DFT results

TaIr₃Mg₂ (space group P4/mmm), at 5 GPa by LDA → V/N 14.5 Å³ per atom
Ba3V2O6 (space group I4/mmm) by r2SCAN → magnetic moment 0.33 μ_B/atom
LiCd₂GaS₄ (space group I-4), +4.5% biaxial strain in the (001) plane, other dimensions held by PBEsol → hole eff. mass (directional harmonic avg.) 0.503 m_0, energy relative to the unstrained structure 28.98 meV atom⁻¹, average in-plane stress (tensile positive) 4.388 GPa
C₈H₆S₂ (space group P2₁/c), -1.5% uniaxial strain along [001] by rVV10 → V/N 11.4 Å³ per atom [measured: unstrained C8H6S2 (P21/c): volume = 11.00 Å³/atom (100 K, diffraction)]